Task: estimate the DFT (r2SCAN) result for EuMoCoP$_2$ in No. 119 (remark: doubtful: it relaxed to a cell whose proportions differ from the given one's by over 8%).
Answer: isotropic aggregate V$_S$ 2.078 km/s and θ$_D$ from the mean sound velocity 267.5 K

Task: estimate the HSEsol result for ordered In$_{0.8}$Ga$_{0.2}$P in No. 82.
Answer: calculated smallest valence-to-conduction band gap at the same k-point 1.471 eV
As measured, In0.8Ga0.2P (alloy, F-43m) has a band gap of 1.54 eV (single crystal, 300 K, direct, absorption).

Q: What does r2SCAN+D4 give for spinel zinc indate in No. 227?
A: The average high-frequency dielectric constant is 4.202, the isotropically averaged refractive index n(λ → ∞) is 2.050 and the birefringence n$_∥$ − n$_⊥$ relative to the optic axis is 0.000.

Q: What does optB86b-vdW+SOC give for PtCo$_3$ in No. 221?
A: The net magnetic moment μ is 1.38 μB/atom.

Q: What does hybrid DFT (HSE06) give for Ba2Zn2SiGe in P-6m2 (on the lattice of Ba2Zn2SiSn)?
A: The lowest zone-centre optic mode frequency (negative when imaginary) is 59.95 1/cm.

Q: What does DFT (PBEsol) give for CuGaGe in No. 216?
A: The bulk modulus is 93 GPa.

Task: estimate the r2SCAN+D3(BJ)-ATM result for InAlBSb$_3$ in No. 31.
Answer: enthalpy of formation 0.10 eV per atom

Q: What does DFT (r2SCAN) give for ZrS2 in P21/m?
A: The cell parameter a is 5.100 Å, the b is 3.848 Å, the c lattice constant is 6.595 Å, the crystal density is 4.190 g cm⁻³, the mean nearest-neighbour (NN) spacing is 2.573 Å and the angle β between the conventional lattice vectors a and c is 108.0 degrees.
In experiments on ZrS2 (hexagonal, P-3m1), the density is 3.82 g/cm³ (theoretical density).

Q: What does hybrid DFT (HSE06) give for CaHgNi$_4$ in No. 216 (remark: doubtful: the cells may be in different spin or electronic states, so their differences needn't come from the stated change)?
A: The density of states within about 0.2 eV of the Fermi energy is 0.443 states/eV per atom.

Task: estimate the DFT (PBEsol) result for AlInGa4P4Sb2 in P1, No. 1 (remark: doubtful: it relaxed to a cell whose proportions differ from the given one's by over 8%).
Answer: reciprocal of the direction-averaged inverse hole effective mass 0.152 m_e, shear modulus (VRH average) 39.59 GPa, VRH Young's modulus 99.70 GPa, ω$_{max}$(Γ) of the simulation cell 413.1 1/cm, alloy formation enthalpy from the Cm parent compounds InGa$_2$P$_2$Sb and AlGa$_2$P$_2$Sb 1.860 meV atom⁻¹ and Poisson's ratio ν$_H$ in the Hill approximation 0.259

Q: What does DFT (r2SCAN) give for Hf2Ti2CN in Cmmm?
A: The e-ph coupling constant is 0.377 and the electron mean free path at 300 K is 5.391 nm.

Q: What does BLYP give for KRhS$_2$ in No. 166?
A: The calculated band gap E$_g$ is 1.07 eV.

Q: What does SevenNet-0 (machine-learned potential) give for Sc$_3$CoAu$_2$ in No. 123 (on the lattice of Sc3CoPd2)?
A: The lowest zone-centre optic mode frequency (negative when imaginary) is 48.06 1/cm.

Q: What does rev-vdW-DF2 give for Pb4CGe3 in P-4m2 (+3% biaxial strain in the (001) plane, other dimensions held)?
A: The lowest zone-centre optic mode frequency (negative when imaginary) is 25.48 1/cm.

Task: estimate the hybrid DFT (HSE06) result for InGe2Te3 in P-3m1 (on the lattice of InSn2Te3).
Answer: calculated band gap E$_g$ 0.00 eV

Q: What does rSCAN give for NbMo$_3$ in No. 123?
A: The density of states within about 0.2 eV of the Fermi energy is 0.518 states/eV per atom.

Task: estimate the hybrid DFT (HSE06) result for Hg$_3$STe$_2$ in No. 44 (remark: without LO-TO splitting).
Answer: ω$_{max}$(Γ) 243 1/cm

Q: What does PET-OMat-S (machine-learned potential) give for Sn3Si6C in Imm2 (+3% biaxial strain in the (001) plane)?
A: The volume per atom is 22.9 Å³ per atom.

Task: estimate the WC result for Sr$_2$Zn$_2$GeSn in No. 187.
Answer: volume per atom 25.5 Å³ per atom

Task: estimate the DFT (PBEsol) result for lithium peroxide in No. 189 (+3% uniaxial strain along [1-100]).
Answer: lowest zone-centre optic mode frequency (negative when imaginary) 100.6 1/cm, Tr(κ$_L$)/3 at 300 K 5.584 W/m·K, κ$_{lat}$ ⊥ c at 300 K 4.774 W/m·K, κ$_L$,c(300 K) 7.206 W/m·K and direction-averaged lattice contribution to the thermal conductivity at 300 K with every element isotopically pure 5.602 W/m·K

Task: estimate the DFT (r2SCAN) result for In$_2$GaAl$_3$As$_6$ in No. 157.
Answer: calculated band gap E$_g$ 1.25 eV

Task: estimate the optB88-vdW result for AgIrS$_2$ in No. 166.
Answer: enthalpy of formation -0.46 eV per atom

Q: What does DFT (PBEsol) give for YScInN$_3$ in No. 10?
A: The enthalpy of formation is -1.20 eV per atom.

Q: What does SevenNet-0 (machine-learned potential) give for CdZn5S4Te2 in P3m1 (remark: without LO-TO splitting)?
A: The ω$_{max}$(Γ) is 288 1/cm.

Task: estimate the DFT (PBEsol) result for Ge2SSe3 in C2.
Answer: lowest zone-centre optic mode frequency (negative when imaginary) 47.29 1/cm, average high-frequency dielectric constant 7.613, Tr(κ$_L$)/3 at 300 K 2.112 W/m·K, direction-averaged lattice contribution to the thermal conductivity at 300 K with every element isotopically pure 2.159 W/m·K and isotropically averaged refractive index n(λ → ∞) 2.759

Q: What does HSE12s give for WPt5 in P-62m (at 1.5 GPa)?
A: The calculated band gap E$_g$ is 0.00 eV.

Q: What does hybrid DFT (HSE06) give for wurtzite cadmium(II) oxide (remark: without LO-TO splitting)?
A: The ω$_{max}$(Γ) is 456 1/cm.
In the lab, CdO (rocksalt, Fm-3m) shows a highest zone-centre phonon of 262 cm⁻¹ (infrared measurements).

Task: estimate the PET-OMAD-S+D3(BJ) (machine-learned potential) result for calcium peroxide in No. 15.
Answer: volume per atom 12.1 Å³ per atom

Q: What does hybrid DFT (HSE06) give for Cu$_2$CdGeTeSSe$_2$ in No. 8?
A: The calculated band gap E$_g$ is 1.01 eV.

Task: estimate the DFT (PBEsol) result for MoCu in No. 38.
Answer: e-ph coupling constant 0.665 and electron mean free path at 300 K 2.446 nm

Task: estimate the DFT (PBEsol) result for RuP in Cmcm.
Answer: density of states within about 0.2 eV of the Fermi energy 0.488 states/eV per atom, average electron speed at the Fermi level 5.495 10⁵ m/s, orientationally averaged unscreened plasma frequency 5.433 eV and product of resistivity and electron mean free path, averaged over directions 10.50 10⁻¹⁶ Ω m²

Q: What does DFT (r2SCAN) give for Pd$_5$In$_2$Cu in No. 139?
A: The ρ$_{ab}$ (phonon-limited, 300 K) is 10.43 μΩ-cm, the c-axis electron-phonon resistivity at 300 K is 7.471 μΩ-cm, the e-ph coupling constant is 0.167 and the electron mean free path at 300 K is 18.26 nm.